| compound | space group | system | functional | remark | result | observed |
|---|---|---|---|---|---|---|
| C<sub>2</sub>SiZr | P6<sub>3</sub>mc, No. 186 | uniaxially strained by -2.25% along [0001] | r2SCAN+D3(BJ) | - | hole conductivity effective mass (directional harmonic mean) 0.772 m₀; total energy per atom referenced to zero strain 6.866 meV atom⁻¹; uniaxial stress (tension positive) -7.348 GPa | - |
| AsGa<sub>3</sub>N<sub>2</sub> | I-4m2, No. 119 | - | PBE | - | length of lattice vector a 3.507 Å; lattice constant c 14.75 Å; D<sub>calc</sub> 5.712 g/cc; average nearest-neighbour interatomic distance 2.094 Å; shortest Ga–neighbor distance in the first coordination shell 2.028 Å; maximum distance from Ga to its first-shell neighbors 2.050 Å | - |
| Hf<sub>4</sub>N<sub>7</sub>Ti<sub>3</sub> | R-3m, No. 166 | uniaxially strained by +3% along [0001] | r2SCAN | - | mean atomic volume 10.9 Å³ per atom | - |
| GeO<sub>8</sub>PbSi<sub>2</sub> | P3m1, No. 156 | - | AM05 | - | hole conductivity effective mass (directional harmonic mean) 2.137 m₀ | - |
| AlCo<sub>8</sub>Ta<sub>3</sub> | R3m, No. 160 | - | EAM (force field) | - | mean atomic volume 13.1 Å³ per atom | - |
| In3GaO6 | R32 | - | rSCAN | doubtful | hole conductivity effective mass (directional harmonic mean) 1.704 m₀ | - |
| GaIn<sub>4</sub>N<sub>2</sub>Sb<sub>3</sub> | Imm2, No. 44 | - | PET-MAD-S 1.6 (machine-learned potential) | - | bulk modulus 66 GPa | - |
| rutile-type iridium dioxide | - | -2.25% biaxial strain parallel to (001) | PET-OMat-S (machine-learned potential) | - | total energy per atom referenced to zero strain 15.15 meV atom⁻¹; avg. in-plane stress (+ = tension) -10.37 GPa | - |
| Cl<sub>8</sub>HfTi | P2, No. 3 | - | PBE+D3(BJ) | - | heat of formation -1.82 eV per atom | - |
| 2H-gallium(III) arsenide | - | -1% biaxial strain parallel to (10-10) | PBEsol+D3 | without LO-TO splitting | highest-frequency Γ mode without LO–TO splitting 276 1/cm | GaAs (P63mc): highest zone-centre phonon = 267 cm⁻¹ (nanostructure, Raman scattering at room temperature) |
| Ge<sub>2</sub>SSe | Pmn2<sub>1</sub>, No. 31 | - | r2SCAN0 | - | computed band gap E<sub>g</sub> 2.22 eV | Ge2SSe (alloy, Pnma): band gap = 1.28 eV (optical absorption) |
| VS<sub>2</sub> (vanadium(IV) sulfide) | Pa-3, No. 205 | +2% biaxial strain parallel to (001) | PBEsol | - | D<sub>calc</sub> 3.895 g/cc; average nearest-neighbour interatomic distance 2.384 Å; shortest S–neighbor distance in the first coordination shell 2.384 Å; maximum distance from S to its first-shell neighbors 2.691 Å; lattice strain Δd/d<sub>0</sub> of the (001) planes -1.300 % | - |